{"compound": "Al1 Co2 V1", "space_group": "Fm-3m, no. 225", "method": "r2SCAN meta-GGA", "volume [Å³/atom]": 12}
{"compound": "Ca2GeO4", "space_group": "P-3m1", "experiment": "Ca2GeO4 (Pnma): volume 14.46 Å³/atom (295 K, diffraction)", "method": "r2SCAN meta-GGA", "volume [Å³/atom]": 15}
{"compound": "NiZnAl4", "space_group": "I4/mcm", "method": "r2SCAN meta-GGA", "volume [Å³/atom]": 15}
{"compound": "Fe1 Mn2 Sn3", "space_group": "Cmmm, no. 65", "method": "r2SCAN meta-GGA", "volume [Å³/atom]": 19}
{"compound": "Al2 Mn1 Si1", "space_group": "P63/mmc, no. 194", "method": "r2SCAN meta-GGA", "volume [Å³/atom]": 14}
{"compound": "LiIn3As2S2", "space_group": "P-4m2", "method": "r²SCAN+rVV10", "volume [Å³/atom]": 25}
{"compound": "ScCrGe2", "space_group": "Pbam", "method": "r2SCAN meta-GGA", "volume [Å³/atom]": 17}
{"compound": "C1 N1 Na1 O1", "space_group": "Cm, no. 8", "method": "r2SCAN meta-GGA", "volume [Å³/atom]": 14}
{"compound": "As4 Se8 Si1", "space_group": "F-43m, no. 216", "method": "r²SCAN+rVV10", "volume [Å³/atom]": 25}
{"compound": "Cl1 Nd1 Os1", "space_group": "P-3m1, no. 164", "method": "vdW-DF-cx", "volume [Å³/atom]": 26}
{"compound": "Ac1 B1 Pt2", "space_group": "P6222, no. 180", "method": "r2SCAN meta-GGA", "volume [Å³/atom]": 19}
{"compound": "Mg2 Rb2 S3", "space_group": "C2/m, no. 12", "method": "r2SCAN meta-GGA", "volume [Å³/atom]": 28}
{"compound": "Al1 Gd1 Y1", "space_group": "Pnma, no. 62", "method": "r2SCAN meta-GGA", "volume [Å³/atom]": 27}
{"compound": "N2 Se1 U2", "space_group": "P-3m1, no. 164", "method": "r2SCAN meta-GGA", "volume [Å³/atom]": 18}
{"compound": "B2 K2 O6 Zr1", "space_group": "R-3m, no. 166", "experiment": "volume 12.83 Å³/atom (diffraction)", "method": "r2SCAN meta-GGA", "volume [Å³/atom]": 13}
{"compound": "Ti3P-type La3Ge", "method": "r2SCAN meta-GGA", "volume [Å³/atom]": 32}
{"compound": "alpha-Fe6Ga5", "method": "r2SCAN meta-GGA", "volume [Å³/atom]": 13}
{"compound": "CaInSb", "space_group": "Cmcm", "method": "vdW-DF-cx", "volume [Å³/atom]": 30}
{"compound": "Ag1 B1 O4 Zn2", "space_group": "I-42m, no. 121", "method": "r²SCANh", "volume [Å³/atom]": 10}
{"compound": "MgAl2SiN4", "space_group": "Pc", "method": "r2SCAN meta-GGA", "volume [Å³/atom]": 10}
{"compound": "TaGe", "space_group": "Pnma", "method": "r2SCAN meta-GGA", "volume [Å³/atom]": 17}
{"compound": "Hf1 P1 Rh6 Si3", "space_group": "P-6m2, no. 187", "method": "r2SCAN meta-GGA", "volume [Å³/atom]": 14}
{"compound": "C4 O2 S4", "space_group": "P21/c, no. 14", "experiment": "volume 17.27 Å³/atom (293 K, diffraction)", "method": "r²SCAN+rVV10", "volume [Å³/atom]": 16}
{"compound": "BaFe2O4", "space_group": "Cmc21", "experiment": "volume 15.47 Å³/atom (diffraction)", "method": "r2SCAN meta-GGA", "volume [Å³/atom]": 15}